Computed values

Crystal  Space group  System  lab value  Method  Volume [Å³ per atom]
Cu$_{2}$In$_{3}$  P-3m1, trigonal  -  -  r2SCAN  19.3
KMgBO$_{3}$  P2$_{1}$3, cubic  -  volume = 13.30 Å³/atom (295 K, diffraction)  r2SCAN  13.1
CsBaPtAu$_{2}$  Cmcm, orthorhombic  -  -  r2SCAN  31.7
AcSi3  R-3m  -  -  r2SCAN  21.6
Ta$_{2}$SnC  P6$_{3}$/mmc, hexagonal  -  -  r2SCAN  15.7
Hf$_{2}$TaO$_{2}$N  Amm2, orthorhombic  -  -  r2SCAN  12.1
NaH$_{2}$PO$_{4}$  P2$_{1}$/c, monoclinic  -  volume = 10.36 Å³/atom (30 K, diffraction)  r2SCAN  10.4
Sr$_{2}$Mg$_{4}$SbAs$_{3}$  P-3m1, trigonal  -  -  r²SCAN+rVV10  26.1
Ag$_{3}$AsS$_{3}$  P2$_{1}$3, cubic  -  Ag3AsS3 (R3c): volume = 20.98 Å³/atom (diffraction)  r2SCAN  24.0
Si$_{4}$Se  Cmcm, orthorhombic  -  -  r²SCAN+rVV10  21.7
Cu3SbTe4  Pmn21  -  -  r2SCAN  27.8
GeSi$_{5}$  C2, monoclinic  -  -  r²SCAN+rVV10  22.1
Cu$_{14}$Hg$_{6}$CdIn$_{13}$BS$_{35}$  P1, triclinic  -  -  r²SCANh  21.6
Li$_{2}$Mg$_{5}$In$_{2}$O$_{9}$  C2/m, monoclinic  -  -  r²SCAN+rVV10  9.8
Ca$_{7}$Pt$_{3}$  P6$_{3}$mc, hexagonal  -  -  LDA  26.2
Y$_{6}$Ti$_{21}$C$_{26}$  Fm-3m, cubic  -  -  r2SCAN  11.5
CaMgSi$_{2}$N$_{4}$  Pc, monoclinic  -  -  r²SCAN+rVV10  11.5
GaNb$_{5}$O$_{12}$  Cmmm, orthorhombic  -  -  r2SCAN  11.5
chalcopyrite CuInS$_{2}$  -  -  volume = 21.04 Å³/atom (diffraction)  r2SCAN  21.2
Sr$_{4}$In$_{2}$N  I4$_{1}$/amd, tetragonal  -  -  r2SCAN  30.0
MgTiN$_{2}$  Pmma, orthorhombic  spin-paired calculation  -  r2SCAN  11.4
Ni$_{8}$Zn$_{3}$Si$_{13}$  F-43m, cubic  -  -  r2SCAN  13.1
ZrSi2-type HfSi$_{2}$  -  -  volume = 16.23 Å³/atom (diffraction)  r2SCAN  16.2
Rh$_{2}$In$_{3}$Sb  Fmm2, orthorhombic  -  -  r2SCAN  19.9
NiCu$_{2}$Zn$_{2}$  I4/mmm, tetragonal  -  -  r2SCAN  11.9
Pr2ScGaO6  P21/c  -  -  r2SCAN  12.4
CsNa2SrPt6B2  P6/mmm  -  -  r2SCAN  18.6
LiYMgN2  P3m1  -  -  r2SCAN  12.0
K$_{2}$MgCl$_{4}$  Fd-3m, cubic  -  -  r²SCAN+rVV10  29.6
Ba$_{2}$PtAu$_{2}$  Cmcm, orthorhombic  -  -  r2SCAN  29.6
Cs$_{2}$Ba  P6$_{3}$/mmc, hexagonal  -  -  r²SCAN+rVV10  88.0
normal spinel MgAl$_{2}$O$_{4}$  -  -  volume = 9.42 Å³/atom (diffraction)  r2SCAN  9.4